Sr2SiO4 (space group I4/mmm, tetragonal), in the Ca2SiO4 lattice / DFT-HSE06 / computed electronic band gap: 5.7 eV
SbS2 (space group C2/m), +0.5% biaxial strain in the (001) plane / DD-r2SCANH / computed electronic band gap: 1.4 eV
AuPd5 (space group P4/mmm, tetragonal) / DFT-PBEsol / computed electronic band gap: 0.0 eV
pyrargyrite (Ag3SbS3) (space group R3c, rhombohedral) / HISS+SOC / computed electronic band gap: 2.2 eV [experiment: optical gap = 1.93 eV (pyrargite, single crystal, 300 K, absorption edge)]
ilmenite SnCdO3, biaxially strained by -1.2% in the (10-10) plane / DFT-HSE06 / computed electronic band gap: 2.8 eV [experiment: unstrained SnCdO3 (ilmenite, R-3): band gap = 3.07 eV]
BaAuPb3 (space group I4mm), on the lattice of BaAuIn3 / DFT-HSE06 / computed electronic band gap: 0.0 eV
Ba4NiPt (space group P2/m) / DFT-HSE06 / computed electronic band gap: 0.0 eV
Al6CuIr2 (space group P-3m1, trigonal) / DFT-r2SCAN / computed electronic band gap: 0.0 eV
SiAsH (space group P3m1, trigonal), in the SiPH lattice / DD-PBE0 / computed electronic band gap: 2.3 eV
Tl3AsSe3 (space group R3m, rhombohedral) / DFT (LDA) / computed electronic band gap: 0.3 eV [experiment: band gap = 1.3 eV]
zinc-blende Si0.5Ge0.5, -0.5% [110] uniaxial strain / DFT-PBEsol / computed electronic band gap: 0.4 eV [experiment: Si0.5Ge0.5 (alloy, amorphous): optical gap = 1.45 eV (film, hydrogenated a-Si,Ge:H, about 50 at.% Ge, glow discharge, Tauc plot)]
ordered In2S1.5Se0.5Te (space group R3m, rhombohedral), in the Sb4S3SeTe2 lattice / r2SCAN+rVV10 / computed electronic band gap: 0.0 eV
BiNa2CsF6 (space group R3, rhombohedral) / HISS+SOC / computed electronic band gap: 6.5 eV
CaScCu2Al2 (space group P-3m1) / LAK / computed electronic band gap: 0.0 eV
Ga2S2Te (space group I41md), +3% uniaxial strain along [100] / HSE03 / computed electronic band gap: 2.8 eV
scheelite-type VYO4 (space group I41/a, tetragonal), biaxially strained by -1% in the (100) plane / DD-RSH-CAM / computed electronic band gap: 5.8 eV [experiment: VYO4 (I41/amd): optical gap = 3.78 eV (at an unstated temperature, by optical absorption, on a single crystal)]